DFT results

rhombohedral Zn3Mg4O7 (R-3m, #166) was studied in rigid-ion Morse (force field), where its bulk modulus equals 177 GPa. tetragonal Bi3Sr2K5 (I4/mmm, #139) was studied in PET-OMat-S (machine-learned potential), where its bulk modulus equals 14 GPa. Within DFT (PBEsol), tetragonal InYN2 (P4/mmm, #123) is found to have a bulk modulus of 166 GPa. Within MACE-MPA-0 (machine-learned potential), trigonal HgCd2S2Se (P3m1, #156) is found to have a bulk modulus of 46 GPa. wurtzite InN was studied in optB88-vdW, where its bulk modulus equals 124 GPa. Experiment gives it a bulk modulus of 125 GPa (wurtzite, X-ray diffraction). antiperovskite AlSc3C (Pm-3m, #221) was studied in DFT (PBEsol), where its bulk modulus equals 106 GPa. rhombohedral Al3AsS3 (R3m, #160) was studied in MACE-MPA-0 (machine-learned potential), where its bulk modulus equals 35 GPa. Within DFT-LDA, cubic Pt (Fm-3m, #225) is found to have a bulk modulus of 310 GPa. In the lab, it shows a bulk modulus of 278 GPa (compressibility). CsCl-type CuTi was studied in DFT (PBE), where its bulk modulus equals 128 GPa. In2YAlN4 (Cm) was studied in DFT (PBE), where its bulk modulus equals 128 GPa. Within DFT (PBEsol), Ba2TiMnO6 (Fm-3m) (remark: not the ground state) is found to have a bulk modulus of 180 GPa. hexagonal InVScC (P-6m2, #187) was studied in PET-OMat-S (machine-learned potential), where its bulk modulus equals 103 GPa. orthorhombic AlCoWTi (Pmmm, #47) was studied in PET-OMat-S (machine-learned potential), where its bulk modulus equals 171 GPa. rock-salt HgTe (Fm-3m) was studied in PET-OMAD-S (machine-learned potential), where its bulk modulus equals 48 GPa. In the lab, HgTe (zincblende, F-43m) shows a bulk modulus of 43 GPa. Within PET-OMat-S (machine-learned potential), Fe2CoPt5 (P4/mmm) is found to have a bulk modulus of 174 GPa. HfO2 (P42/nmc) was studied in PET-OMat-S+D3(BJ) (machine-learned potential), where its bulk modulus equals 187 GPa. Experimentally, HfO2 (PbCl2 type, Pnma) has a bulk modulus of 340 GPa. Within PET-OMat-S+D3(BJ) (machine-learned potential), Hf3Si3N8 (R-3m) is found to have a bulk modulus of 232 GPa. Ge2ScInS5 (P3m1) was studied in r²SCAN+rVV10, where its bulk modulus equals 32 GPa. trigonal Al2GaSrSi (P-3m1, #164) was studied in PET-MAD-S 1.6 (machine-learned potential), where its bulk modulus equals 54 GPa. Within SevenNet-0 (machine-learned potential), tetragonal HfBaO2S (P4/mmm, #123) is found to have a bulk modulus of 139 GPa. Within SevenNet-l3i5 (machine-learned potential), tetragonal IrCuBaAs2 (I-4m2, #119) is found to have a bulk modulus of 66 GPa. face-centered cubic Ir was studied in DFT (PBEsol), where its bulk modulus equals 391 GPa. As measured, it has a bulk modulus of 355 GPa (fcc). wurtzite CuCl (P63mc, #186) was studied in PET-OMat-S (machine-learned potential), where its bulk modulus equals 51 GPa. Experiment gives CuCl (F-43m) a bulk modulus of 38.1 GPa (powder, high-pressure neutron diffraction). orthorhombic Na2HOI (Pnma, #62) was studied in DFT (PBEsol), where its bulk modulus equals 12 GPa. rhombohedral Mg2PBr (R3m, #160) was studied in vdW-DF-cx, where its bulk modulus equals 29 GPa. Within DFT (PBE), CuPt-ordered Ga2PAs (R3m, #160) is found to have a bulk modulus of 70 GPa. Within r2SCAN meta-GGA, cubic Ta (Im-3m, #229) is found to have a bulk modulus of 202 GPa. Experimentally, Ta (Im-3m) has a bulk modulus of 196.1 GPa (300 K, Rydberg-Vinet fit, updated ruby pressure scale, diamond anvil cell XRD). Within PET-OMat-S (machine-learned potential), tetragonal WHfO4 (P4/mmm, #123) is found to have a bulk modulus of 250 GPa. rhombohedral NbKO3 was studied in DFT (PBEsol), where its bulk modulus equals 133 GPa. In experiments on NbKO3 (Amm2), the bulk modulus is 142 GPa (high-pressure X-ray diffraction). alpha-Sn was studied in DFT (PBE), where its bulk modulus equals 36 GPa. Experiment gives it a bulk modulus of 43 GPa (diamond cubic (alpha)). Within DFT-LDA, zinc-blende CdSe (F-43m) is found to have a bulk modulus of 58 GPa. As measured, CdSe (wurtzite, P63mc) has a bulk modulus of 53.7 GPa. GeSiO4 (Cmmm) was studied in DFT (PBE), where its bulk modulus equals 237 GPa.